Computed values

hexagonal Sr2H3NO6 in P-62m | r²SCAN | calculated band gap: 3.20 eV
trigonal AlIn3B2P3Sb3 in P31m | PBE | calculated band gap: 0.64 eV
Ge-I(001) surface, 14.4 Å slab, dangling bonds saturated with H | HSE06 | calculated band gap: 1.38 eV
chalcopyrite ZnGeP2 in I-42d, (110) surface, 3.8 Å film | PBEsol | calculated band gap: 1.28 eV; vs experiment: bulk ZnGeP2 (chalcopyrite, I-42d): band gap = 2.2 eV (0 K, direct)
monoclinic SnNbS2Se2 in P2/m, 2D sheet, 1-layer slab | PBE+D3(BJ) | calculated band gap: 0.00 eV
corundum-type In2S3(0001) surface, 8.8-Å-thick slab | HSE06@PBE | calculated band gap: 2.69 eV; vs experiment: bulk In2S3 (beta, tetragonal, I41/amd): band gap = 2.0 eV (single crystal, optical absorption)
monoclinic ordered CuInS0.5Te0.5Se in C2 | HSE06 | calculated band gap: 0.76 eV
MnZn3 in P63/mmc, (0001) surface, 8.7 Å film | vdW-DF | calculated band gap: 0.00 eV
monoclinic InGa4AlN6 (indium gallium aluminum nitride) in Cm, (010) surface, 14.7-Å-thick slab | LDA | calculated band gap: 1.82 eV
2H-PbI2 | PBE+D3(BJ) | calculated band gap: 2.16 eV; vs experiment: band gap = 2.32 eV (hexagonal, 298 K)
cubic ordered Zn0.5Cd0.5Al2O4 in F-43m | PBE | calculated band gap: 3.11 eV
monoclinic ordered Mg0.25Cd0.75O in Pm | WC (remark: doubtful: the gap is so narrow that the bands may be crossed or inverted) | calculated band gap: 0.10 eV
monoclinic ordered GaTe0.5Se0.5 in Cm, 2D sheet, 1-layer slab | HSE06@PBE | calculated band gap: 2.14 eV; vs experiment: GaTe0.5Se0.5 (alloy, monoclinic, C2/m): band gap = 1.8 eV (nanostructure, photoluminescence)
orthorhombic SiO2(100) surface in Pna21, 5.1-Å-thick slab | LDA | calculated band gap: 5.51 eV; vs experiment: bulk SiO2 (phase not stated): band gap = 8.6 eV (bulk)
diamond cubic Si in Fd-3m, (001) surface, 9.6 Å film, hydrogen-capped | HSE06@PBE | calculated band gap: 1.99 eV; vs experiment: bulk Si (diamond cubic, Fd-3m): band gap = 1.1 eV
Cd2HgS2Se in P3m1, (11-20) surface, 8.6 Å film | HSE06@PBE | calculated band gap: 1.97 eV